| formula | space group | case | observed | method | remark | mean atomic volume [A^3/atom] |
|---|---|---|---|---|---|---|
| CdZnSSe | R3m | - | - | Stillinger-Weber (force field) | - | 23.6 |
| AlB2-type TaB2 | P6/mmm | - | volume 8.98 Å³/atom (diffraction) | SCAN | - | 9.0 |
| Nb11Ta | Cmmm | - | - | r2SCAN+D3(BJ)-ATM | - | 17.8 |
| CoPt4Ge3 | I4/mmm | - | - | SOGGA | - | 14.6 |
| LaPtAlO6 | P312 | - | - | r²SCAN | - | 12.9 |
| InAl4As4Sb | I-4m2 | +2.4% biaxial strain in the (001) plane | - | GFN1-xTB (tight binding) | - | 23.2 |
| Ba6MgPbO2 | Fm-3m | +2% biaxial strain in the (001) plane | - | r2SCAN+rVV10 | - | 34.0 |
| Ir3AgCu4 | Cm | - | - | r²SCAN | - | 13.5 |
| Fe2WCSn | P4/mmm | +2% (001) biaxial strain | - | PET-OMat-S (machine-learned potential) | - | 13.5 |
| Nb2Ni7 | C2/m | - | - | GGA-PBEsol | - | 11.7 |
| Pb3P2Se6 | P-3 | +2% strain applied along the [1-100] axis | - | r²SCAN | - | 29.0 |
| PmPo | Fm-3m | - | volume 32.16 Å³/atom (diffraction) | vdW-DF | - | 35.7 |
| Ta8Re | I4/mmm | - | - | GGA-PBEsol | - | 17.2 |
| PbSnZn2Se4 | R3m | - | - | r²SCAN | - | 23.3 |
| ZnGaSnSb3 | Imm2 | - | - | r2SCAN+D3(BJ) | - | 30.2 |
| Sc5BiSe4 | Immm | - | - | r²SCAN | - | 21.7 |
| In4TeSeS2 | P1 | - | - | rev-vdW-DF2 | - | 30.1 |
| C6H4INO2 | P-1 | at a pressure of 1.5 GPa | - | r2SCAN+D3(BJ) | - | 11.1 |
| Zn4SSe3 | Amm2 | -1.5% strain applied along the [010] axis | - | Stillinger-Weber (force field) | - | 21.9 |
| Ca3Ti2O7 | Cmc21 | +0.75% (001) biaxial strain | - | PET-OMAD-S (machine-learned potential) | - | 11.8 |
| CoAlGe | I-4m2 | - | - | r²SCAN | - | 14.3 |
| PtNi4Al5 | P4/m | -2% biaxial strain in the (001) plane | - | SevenNet-l3i5 (machine-learned potential) | - | 12.6 |
| RaIrPtSe6 | P312 | - | - | PET-MAD-S 1.6 (machine-learned potential) | doubtful: it relaxed to a cell whose proportions differ from the given one's by over 8% | 29.3 |
| PbCd2ZnSe4 | Pm | Pm order with 46% unlike pairs | - | PET-OMat-S (machine-learned potential) | - | 30.4 |